Q: What does MACE-MPA-0 (machine-learned potential) give for rhombohedral NbFe₃Li₂O₈ (R-3m) (remark: not the ground state; without LO-TO splitting)?
A: The ω_max(Γ) is 624 cm⁻¹.

Task: estimate the DFT-PBE result for monoclinic Nb₂S₅ (C2/m) (remark: without LO-TO splitting).
Answer: ω_max(Γ) 467 cm⁻¹

Q: What does CHGNet 0.3.0 (machine-learned potential) give for Zr3WO8 (P1) (remark: without LO-TO splitting)?
A: The ω_max(Γ) is 582 cm⁻¹.

Q: What does MACE-MPA-0 (machine-learned potential) give for a two-dimensional crystal of ScSbSe₂Te (remark: without LO-TO splitting)?
A: The ω_max(Γ) is 271 cm⁻¹.

Q: What does DFT-PBEsol give for a two-dimensional crystal of Sb₂SeTe₂ (+1.2% equibiaxial in-plane strain) (remark: without LO-TO splitting)?
A: The ω_max(Γ) is 181 cm⁻¹.

Task: estimate the MACE-MPA-0 (machine-learned potential) result for L11 NiCu (R-3m) (at 3 GPa) (remark: without LO-TO splitting).
Answer: ω_max(Γ) 270 cm⁻¹

Task: estimate the DFT-PBEsol result for wurtzite GaAs (P63mc) (+1.5% biaxial strain in the (0001) plane, other dimensions held) (remark: without LO-TO splitting).
Answer: ω_max(Γ) 259 cm⁻¹
In the lab, GaAs (P63mc) shows a highest zone-centre phonon of 267 cm⁻¹ (nanostructure, Raman scattering at room temperature).

Q: What does non-SCC DFTB (tight binding) give for beta-quartz silica (+3% (10-10) biaxial strain) (remark: without LO-TO splitting)?
A: The ω_max(Γ) is 1190 cm⁻¹.
Experiment gives unstrained SiO2 (rutile (stishovite), P42/mnm) a highest zone-centre phonon of 967 cm⁻¹ (Raman scattering).

Task: estimate the DFT-PBE result for alpha-aluminium sulfide (+2% (0001) biaxial strain) (remark: without LO-TO splitting).
Answer: ω_max(Γ) 477 cm⁻¹

Q: What does DFT-PBEsol give for magnesium oxide (remark: without LO-TO splitting)?
A: The ω_max(Γ) is 393 cm⁻¹.
In experiments on MgO (Fm-3m), the highest zone-centre phonon is 401 cm⁻¹ (rocksalt, powder, IR absorption).

Task: estimate the PET-OMat-S (machine-learned potential) result for B2 MgAu (+2.4% [001] uniaxial strain) (remark: without LO-TO splitting).
Answer: ω_max(Γ) 188 cm⁻¹

Q: What does DFT-PBE give for trigonal HgMgSeTe (P3m1) (remark: without LO-TO splitting)?
A: The ω_max(Γ) is 233 cm⁻¹.

Task: estimate the PET-OMat-S+D3(BJ) (machine-learned potential) result for monoclinic GaCoNa₂O₄ (C2/m) (remark: without LO-TO splitting).
Answer: ω_max(Γ) 564 cm⁻¹

Task: estimate the DFT-PBEsol result for tetragonal NiMo (P4/mmm) (-0.8% (001) biaxial strain) (remark: without LO-TO splitting).
Answer: ω_max(Γ) 254 cm⁻¹

Task: estimate the DFT (LDA) result for TiNbGa2 (Pmmm) (remark: without LO-TO splitting).
Answer: ω_max(Γ) 277 cm⁻¹

Q: What does PBE+D3 give for wurtzite AlN (P63mc) (remark: without LO-TO splitting)?
A: The ω_max(Γ) is 720 cm⁻¹.
In the lab, AlN (F-43m) shows a highest zone-centre phonon of 646 cm⁻¹ (film, infrared spectroscopic ellipsometry).

Q: What does DFT-PBEsol give for wurtzite SiGe (-1.2% [11-20] uniaxial strain) (remark: without LO-TO splitting)?
A: The ω_max(Γ) is 411 cm⁻¹.
In experiments on Si0.5Ge0.5 (diamond-type random alloy, Fd-3m), the highest zone-centre phonon is 490 cm⁻¹ (film, 300 K, Raman scattering).

Q: What does DFT (LDA) give for HfZrSe4 (P-3m1) (+2% biaxial strain in the (0001) plane) (remark: without LO-TO splitting)?
A: The ω_max(Γ) is 249 cm⁻¹.

Q: What does PET-MAD-S 1.6 (machine-learned potential) give for trigonal AgLi₅Cl₆ (P-3m1) (remark: without LO-TO splitting)?
A: The ω_max(Γ) is 398 cm⁻¹.

Task: estimate the DFT-PBEsol result for KLaTi2O6 (Amm2) (+1% biaxial strain in the (001) plane) (remark: without LO-TO splitting).
Answer: ω_max(Γ) 704 cm⁻¹

Task: estimate the PET-OMAD-S (machine-learned potential) result for tetragonal ZnAgPt₂ (P4/mmm) (remark: without LO-TO splitting).
Answer: ω_max(Γ) 219 cm⁻¹

Q: What does PW91 give for cubic calcium chloride (Fm-3m) (remark: without LO-TO splitting)?
A: The ω_max(Γ) is 187 cm⁻¹.

Q: What does BLYP give for half-Heusler BiNiY (remark: without LO-TO splitting)?
A: The ω_max(Γ) is 155 cm⁻¹.

Q: What does Stillinger-Weber (force field) give for trigonal Zn₃S₂Se (P3m1) (6 GPa) (remark: without LO-TO splitting)?
A: The ω_max(Γ) is 489 cm⁻¹.